Simulation summary

DFT (r2SCAN) predicts that a neutral Cd vacancy (next to 4 Te) in MgCd4Se2Te3 (Cm) (30-atom cell, from the pure elements) has a formation energy of 2.91 eV.
DFT-PBEsol predicts that a (100)-oriented surface of AgW7 (Cmmm) (6.3 Å slab) has a work function of 4.32 eV.
DFT-PBEsol predicts that the (110) surface of Ti8AlSb2 (C2/m) (11.8 Å film) has a density of states within about 0.2 eV of the Fermi level of 1.266 states/eV per atom.
DFT-PBEsol predicts that Fe_V in ordered Zr0.5Ti1.5VC3 (C2/m) (substituted fraction x = 1/6) has a substitution energy of 2.62 eV.
DFT-PBEsol predicts that V_Sr (q = 0) in TaSr3LiO6 (R-3c) (simulation box of 44 atoms) has a net spin moment of the cell of 2 μB and a largest spin moment on one atom of 0.178 μB.
DD-RSH-CAM gives S substituting for O (site 2 of 6) in epsilon-Ag2V4O11 (C2/m) (9.09% S) a theoretical widest gap near the Fermi level of 2.596 eV and a theoretical gap between filled and empty levels of 2.596 eV. In experiments on Ag2V4O11 (C2/m), the band gap is 2.0 eV (nanostructure, diffuse reflectance).
hybrid DFT (HSE06) gives CrNb4N5 (I4/m) (remark: doubtful: it includes the strain energy of another functional's geometry) a formation energy of -1.00 eV per atom.
hybrid DFT (HSE06) predicts that a (110)-oriented surface of RhIr4 (I4/m) (4.3 Å slab) has a work function of 5.20 eV.